Computed values

formula & symmetry & functional & enthalpy of formation [eV/atom] & lab value \\
\hline
Cu1 Mg2 & Fddd, No. 70 & r2SCAN+D3 & -0.09 & formation enthalpy = -29 kJ/mol, or -0.099 eV per atom (by calorimetry) \\
NiSO₄·H₂O & C2/c, No. 15 & HSEsol & -1.47 & - \\
perovskite gadolinium manganite & - & PBE+U & -2.89 & - \\
cubic magnesium silicide & - & revPBE+D3 & -0.16 & formation enthalpy = -63.59 kJ/mol (cubic) \\
Re4 Si7 & Cm, No. 8 & revPBE & -0.39 & - \\
chalcopyrite copper gallium selenide & - & optB88-vdW & -0.47 & formation enthalpy = -316.6 kJ/mol \\
alpha-tin(II) selenide & Pnma, No. 62 & PET-OMATPES (a learned potential that was trained on r2SCAN), at its own relaxed structure and not DFT's & -0.45 & formation enthalpy = -91 kJ/mol (298 K, thermochemical tables) \\
mercuric telluride & F4̄3m, No. 216 & vdW-DF-cx & -0.07 & formation enthalpy = -7.6 kcal/mol (298 K) \\
Er1 Pd1 Sb1 & F4̄3m, No. 216 & GGA-PBE & -1.11 & - \\
full-Heusler Ni₂HfSn & Fm3̄m, No. 225 & HSE06+D3 & -0.69 & - \\
beta-sodium tetrahydroborate & P4₂/nmc, No. 137 & GGA-PBE & -0.33 & NaBH4 (Fm-3m): formation enthalpy = -183 kJ/mol (298 K) \\
Ba2ZnWO6 & Fm-3m & GGA-PBEsol & -2.54 & - \\
jalpaite Ag₃CuS₂ & - & B3LYP & -0.19 & - \\
rocksalt strontium sulphide & - & vdW-DF2 & -2.42 & formation enthalpy = -452.3 kJ/mol (298 K) \\
phosphorus pentaselenide & P2₁/c, No. 14 & optB86b-vdW & 0.01 & - \\
cubic Laves phase TaCo₂ & - & rVV10 & -0.24 & - \\
C49 zirconium disilicide & - & RPBE & -0.63 & formation enthalpy = -162 kJ/mol \\
c-zirconium(IV) nitride & I4̄3d, No. 220 & RPBE & -1.29 & - \\
C6 Cr23 & Fm3̄m, No. 225 & vdW-DF3-opt2 & -0.12 & formation enthalpy = -87.2 kcal/mol (298 K) \\
CdI2-type cobalt diiodide & - & r²SCAN & -0.26 & formation enthalpy = -88.7 kJ/mol (298 K) \\
phosphoric acid & P2₁/c, No. 14 & HSEsol & -1.67 & formation enthalpy = -1279 kJ/mol (single crystal, 298.15 K, relative to white phosphorus) \\
In4 P6 S18 & P2₁/c, No. 14 & r2SCAN+D3 & -0.50 & - \\
trigonal lithium hexafluorozirconate & - & optB86b-vdW & -3.56 & - \\
orthorhombic LaScO3 & Pnma & revTPSS & -3.59 & - \\